According to PET-OMAD-S+D3(BJ) (machine-learned potential), BrCN (P4/nmm) (under 1.5 GPa) has a volume per atom of 19 Å3/atom.
At the r²SCAN level, As6Ga7P (R3m) shows a volume per atom of 22 Å3/atom.
At the r²SCAN level, CaHfNa2Te4 (P2/m) ((010) plane strained biaxially by +1%) shows a volume per atom of 31 Å3/atom.
At the r2SCAN+D3(BJ) level, HfSe6TiZr (Cm) shows a mass density of 6.029 g cm⁻³, an average nearest-neighbor distance of 2.610 Å, a unit-cell parameter a of 13.85 Å, a b-axis lattice constant of 3.698 Å, a length of lattice vector c of 8.869 Å and a conventional-cell β of 106.3 degrees.
According to GGA-PBEsol, BFe4U (P6/mmm) (remark: doubtful) has a volume per atom of 12 Å3/atom.
According to r²SCAN, W (Im-3m) (-2.25% uniaxial strain along [111], other dimensions held) has an average nearest-neighbor distance of 2.686 Å, a distance from tungsten to the closest atom in its first coordination shell of 2.686 Å and a longest W bond length in the first coordination shell of 2.741 Å.
At the rev-vdW-DF2 level, elemental sulfur (P3221) (ε_biax = +4.5% in the (11-20) plane, all other strains zero) (remark: doubtful: it relaxed to a cell whose proportions differ from the given one's by over 8%) shows a mh* (harmonic average over directions) of 1.377 m0, an E_strain of 21.41 meV per atom and an average of the two in-plane principal stresses (tension taken as positive) of 2.972 GPa.
According to r2SCAN+rVV10, Ag7Pt (C2/m) has a DOS within ~0.2 eV of EF of 0.285 states/eV per atom.
At the r2SCAN+D3(BJ) level, AgH5Mg2 (Cmcm) shows an electron effective mass m* of 0.62 m0.
According to GGA-PBEsol, Pb3SSe2 (P-3m1) has a min. optical phonon freq. at Γ (imag. as negative) of 43.57 1/cm.
At the SCAN+rVV10 level, OsRb3Se4 (I4/mmm) shows a DOS within ~0.2 eV of EF of 0.384 states/eV per atom, a spin polarisation of the electronic states near the Fermi level of 5.26 % and a maximum atom-resolved spin moment of 1.076 μ_B.
At the GGA-PBEsol level, Ag2SrTe2 (C2/c) shows a formation energy per atom of -0.6 eV/atom.
At the GGA-PBEsol level, Be2Hg2MgSe5 (I-4m2) shows a theoretical energy gap of 0.7 eV.
At the PET-OMAD-S (machine-learned potential) level, CuInSn (P4mm) shows a C44 of 3.63 GPa, a Hill-averaged Poisson ratio of 0.459, a speed of sound (longitudinal, polycrystalline) of 2.799 km/s, a S-wave velocity of the polycrystalline material of 0.770 km/s and a Debye temperature derived from elastic moduli of 95.68 K.
At the r²SCAN level, AuInSr (Pnma) ((001) plane strained biaxially by +1.5%) shows a DOS within ~0.4 eV of EF of 0.478 states/eV per atom, an E_strain of 1.967 meV per atom and an average of the two in-plane principal stresses (tension taken as positive) of 0.776 GPa.
According to HSE, C10H8Br2F2Sb2Ni (P-1) has a net magnetic moment μ of 0.1 μ_B/atom.
According to GGA-PBEsol, β-CdO4U (uniaxial [001] strain of +2.4%, laterally clamped) has a theoretical lowest direct bandgap of 2.048 eV.
At the PET-OMat-S (machine-learned potential) level, Cr3GaC2 (P63/mmc) shows a volume per atom of 10 Å3/atom.
At the SevenNet-l3i5 (machine-learned potential) level, Ni2P2Ta (P-3m1) shows a min. optical phonon freq. at Γ (imag. as negative) of 102.0 1/cm.
According to r²SCAN, CHf4O (Imma) has a formation energy per atom of -1.2 eV/atom.
At the HSE level, Ag5La (F-43m) shows a DOS within ~0.2 eV of EF of 0.479 states/eV per atom.
At the GGA-PBEsol level, SnCd4SeTe4 (I4/mmm) shows a volume per atom of 27 Å3/atom.
According to WC, Ba2CrNbO6 (Fm-3m) (remark: not the ground state) has a maximum atom-resolved spin moment of 2.534 μ_B, a magnetocrystalline anisotropy K per atom (K > 0 for an easy axis) of 0.000 meV per atom, a magnetocrystalline anisotropy energy per unit volume (positive values favor an easy axis) of 0.000 MJ/m³ and an orbital magnetic moment of the most magnetic element of -0.043 μ_B.
At the PET-OMat-S (machine-learned potential) level, Fe3Pd4 (C2/m) shows a min. optical phonon freq. at Γ (imag. as negative) of 96.92 1/cm.
According to r²SCAN, elemental silicon (C2/m) has an electron effective mass m* of 0.30 m0. When Si (Fd-3m) is measured, the electron mass is 0.26 mₑ (a conductivity mass).
According to HSE, N12P6SZn4 (I-43m) (-4.5% strain applied along the [111] axis) (remark: doubtful) has a mh* (harmonic average over directions) of 1.889 m0.
According to PET-OMat-S (machine-learned potential), Y2Mn3CoSn4 (P-4m2) has a formation energy per atom of -0.2 eV/atom.
At the MACE-MPA-0 (machine-learned potential) level, BaSrGa4O8 (P1) shows a volume per atom of 16 Å3/atom.
At the r²SCAN level, Ag2Ba2O2Te2Zn (I4/mmm) shows a theoretical energy gap of 0.4 eV.
According to DD-r2SCANH, Se2S (P21) has a theoretical energy gap of 2.3 eV.
According to DFT-LDA, MnV4 (I4/m) has a DOS within ~0.2 eV of EF of 1.097 states/eV per atom.
At the mBEEF level, CeCoSb2 (P4/nmm) shows a DOS within ~0.2 eV of EF of 1.227 states/eV per atom, a spin polarisation of the electronic states near the Fermi level of 47.10 % and a maximum atom-resolved spin moment of 1.203 μ_B.